compound, symmetry, case, functional, remark, result, measured
FeNiSi2, P21, no spin, r²SCAN, -, formation energy -0.4 eV per atom, -
Mg3 Tm1, Fm-3m, -, r²SCAN, -, formation energy -0.1 eV per atom, -
Al2 As4 Ca3, C2/c, -, r2SCAN+rVV10, -, density 3.66 g/cm³; energy above competing phases 5 meV/atom; cohesive energy 4.08 eV/atom, "density 3.71 g/cm³ (X-ray density, X-ray diffraction)"
Mg3 Sm1 Tl2, C2/m, -, r²SCAN, -, volume 24 Å³ per atom, -
Cu1 O6 Si2 Sr1, I4/m, -, r²SCAN, -, volume 13 Å³ per atom, -
CoMnO2, Pmn21, -, r2SCAN+U, -, volume 13 Å³ per atom, -
BaMn4Sn2, P42/mnm, -, r²SCAN, -, volume 23 Å³ per atom, -
Bi2OCl2F2, C2/m, (001) surface, r2SCAN+rVV10, perhaps lowered by a distortion, surface energy 0.2 J/m², -
As1 K1 Mn2 S1, Cmcm, -, r²SCAN, -, energy above competing phases -31 meV/atom, -
MgSe (magnesium selenide), P4332, -, HSE, -, calculated least direct gap 2.52 eV, "MgSe (zinc blende, F-43m): band gap 4.05 eV (300 K)"
Be1 Os1 Ta1, P-62m, -, r²SCAN, -, density 16.15 g/cm³; cohesive energy 7.20 eV/atom; states at Fermi level 0.167 per eV per atom, -
As2 Cs2 Si1, Ibam, -, r2SCAN+rVV10, -, volume 35 Å³ per atom, volume 35.06 Å³/atom (diffraction)
Nb1 Sc1 Zr1, I4mm, -, GGA-PBEsol, -, volume 21 Å³ per atom, -
T12-elemental silicon, -, -, HSE, -, calculated least direct gap 2.28 eV, "Si (phase not stated): smallest direct gap 3.4 eV (4.2 K, at the Γ point)"
KTcO(PO4), C2/c, -, r²SCAN, -, magnetic moment 0.4 μB per atom, -
corundum-type Mg4Ta2O9, -, -, r²SCAN, -, volume 11 Å³ per atom, volume 10.82 Å³/atom (diffraction)
Au1 Sb1 Se4 Tl2, I-42m, -, r2SCAN+rVV10, -, calculated band gap 0.5 eV, -
Bi1 Cl1 Cs2 F4, Amm2, -, HSE, -, calculated least direct gap 5.01 eV, -
Hf4Ta2O13, P1, -, HSE, -, calculated band gap 4.8 eV, -
PtGe2, Pa-3, -, GGA-PBE, -, formation energy -0.3 eV per atom, -
Na3Sc(BO3)2, P-1, -, HSE, -, calculated band gap 5.5 eV, -
F6 In1 Na1 Ni1, P321, -, r2SCAN+U, -, calculated band gap 4.5 eV, -
Ag1 B6 S3, R-3, -, GGA-PBE, -, volume 12 Å³ per atom, -
Ag1 K1 Te2, P4/nmm, -, r²SCAN, -, calculated band gap 0.0 eV, -